Computed values

At the rev-vdW-DF2 level, BeS (space group P-3m1, trigonal) shows a volume per atom of 15.7 Å³/atom.
According to GGA-PBEsol, InSb-I has a volume per atom of 34.6 Å³/atom. Experiment gives it a volume of 33.85 Å³/atom (diffraction).